First-principles data

crystal & symmetry & system & experiment & theory & remark & calculated lowest direct band-gap energy E$_{dir}$ [eV] \\
\hline
tetragonal ordered Hf$_{0.5}$Zr$_{0.5}$O$_2$ & No. 115 & - & - & GGA-PBE & - & 4.368 \\
Sr2AgGaO4 & P4/mmm & +4.5% shear strain between [110] and [001] & - & GGA-PBEsol & - & 1.634 \\
cubic perovskite CaF$_3$Tl & - & - & - & TASK & - & 6.646 \\
trigonal BiCaMg$_2$P & No. 156 & biaxially strained by +2.4% in the (11-20) plane & - & PBE0@PBE & - & 1.585 \\
tetragonal HfO$_3$Pb & No. 99 & - & HfO3Pb (perovskite, Pbam): band gap = 3.4 eV (optical measurement) & HSE & - & 3.751 \\
h-BN & P63/mmc & - & BN (hexagonal (h-BN), P63/mmc): smallest direct gap = 6.4 eV (film, 300 K, photocurrent spectroscopy) & GW (G0W0 from LDA) & - & 5.033 \\
rhombohedral Al$_2$CaO$_6$Zr & No. 155 & - & - & HSE06@PBE & - & 5.690 \\
orthorhombic ordered AlAs$_{0.5}$Sb$_{0.5}$ & No. 31 & - & - & r²SCAN & - & 1.197 \\
trigonal ordered WSe$_{0.25}$Te$_{1.75}$ & No. 156 & biaxially strained by -1% in the (0001) plane & - & GGA-PBE & - & 0.772 \\
beta-SeSn & - & - & SeSn (Pnma): smallest direct gap = 1.3 eV (bulk) & HSE06@PBE & - & 0.632 \\
orthorhombic ordered Ga$_{0.75}$Al$_{0.25}$P & No. 38 & ε$_{biax}$ = +1.5% in the (001) plane, all other strains zero & - & WC & - & 1.449 \\
Mg2SnGeO6 & R3 & - & - & HSE06@PBE & - & 4.705 \\
trigonal ordered Ga$_{0.75}$Al$_{0.25}$N & No. 156 & biaxially strained by +2% in the (0001) plane & Ga0.75Al0.25N (alloy, P63mc): band gap = 3.95 eV (film, 106 nm, 300 K, spectroscopic ellipsometry) & HSE06@PBE & - & 3.386 \\
zinc-blende AlAs & F-43m & - & smallest direct gap = 2.95 eV (zincblende, 300 K) & PBE0 & - & 3.623 \\
ZrO2 & P42/nmc & -0.5% uniaxial strain along [001] & ZrO2 (tetragonal, P42/nmc): smallest direct gap = 5.87 eV (film, nanostructure, 5 nm layers in Al2O3 nanolaminate, Al2O3 absorption subtracted, optical transmission and reflection) & GGA-PBE & - & 4.155 \\
Sc5GaN6 & P2/m & on the lattice of Sc5InN6 & - & rVV10 & - & 0.367 \\
51R-CSi & No. 160 & - & CSi (3C, F-43m): smallest direct gap = 6.0 eV (298 K) & r2SCANh & - & 4.142 \\
trigonal BeSeTeZn & No. 156 & biaxially strained by -3% in the (0001) plane & - & GGA-PBEsol & - & 1.067 \\
SnGeTe2 & Cm & - & - & HSE & - & 0.231 \\
rhombohedral AgCoO$_2$ & No. 166 & uniaxially strained by +0.75% along [0001] & - & HSE & - & 3.371 \\
monoclinic GeO$_7$SiY$_2$ & No. 8 & uniaxially strained by -1.5% along [001] & - & RPBE & - & 4.579 \\
orthorhombic Ba$_2$O$_9$SrTi$_3$ & No. 38 & biaxially strained by +1.6% in the (001) plane & - & GGA-PBEsol & - & 2.306 \\
monoclinic ordered CdSe$_{0.75}$Te$_{0.25}$ & No. 8 & - & - & LAK & - & 0.936 \\
tetragonal AsBaCdF & No. 129 & uniaxially strained by +1% along [001] & - & rev-vdW-DF2 & - & 1.032 \\
monoclinic GeO$_6$Si$_2$ & No. 5 & [010] axis strained by +1%, remaining dimensions unchanged & - & HSE06@PBE & - & 6.775 \\
trigonal GeSi$_5$ & No. 164 & - & - & LDA & - & 0.882 \\
rhombohedral N$_2$SiZn & No. 160 & - & - & HSE & - & 2.058 \\
cubic CsI$_6$RbSn & No. 216 & uniaxially strained by +0.75% along [111] & - & GGA-PBE & doubtful: the gap is so narrow that the bands may be crossed or inverted & 0.132 \\
monoclinic Al$_2$B$_5$P$_8$Sc & No. 8 & - & - & PBE0 & - & 1.777 \\
PbCdS2 & P3m1 & - & - & HSE06@PBE & - & 2.507 \\
SnSi4C5 & Imm2 & -0.5% biaxial strain in the (001) plane & - & GFN1-xTB (tight binding) & - & 1.880 \\
cubic BiK$_2$O$_6$Ta & No. 225 & lattice parameters set to K$_2$TaNbO$_6$ values & - & HSE06@PBE & - & 3.217 \\